First-principles data

At the DFT (r2SCAN) level, fcc iridium (under 2.5 GPa pressure) shows a D(E) averaged from about 0.2 eV below to about 0.2 eV above E$_F$ of 0.868 states/eV per atom, a Fermi-surface average of v$_F$ of 8.248 10⁵ m/s, a ħω_p (directional average) of 10.85 eV and an orientation-averaged ρλ product of 3.723 10⁻¹⁶ Ω m². When Ir (Fm-3m) is measured, the product of resistivity and mean free path is 3.8 10⁻¹⁶ Ω m² (film, 295 K, by Fuchs' model, Fuchs-Sondheimer fit of resistivity against thickness). According to rSCAN, zinc-blende CdSe (F-43m) (+1.6% biaxial strain in the (111) plane) has a direction-averaged hole mass m$_h$ (harmonic mean) of 0.243 m_0. When unstrained CdSe (P63mc) is measured, the hole mass is 0.6 m_e (density-of-states). According to DFT (LDA), TiPtSi (F-43m) (remark: doubtful: it includes the strain energy of another functional's geometry) has a heat of formation of -1.0 eV per atom. At the DFT-PBEsol level, Ba$_2$ClCuO$_2$ (R-3m) (uniaxial strain ∥ [0001]: +1.5%) shows a calculated E$_g$^dir of 2.336 eV.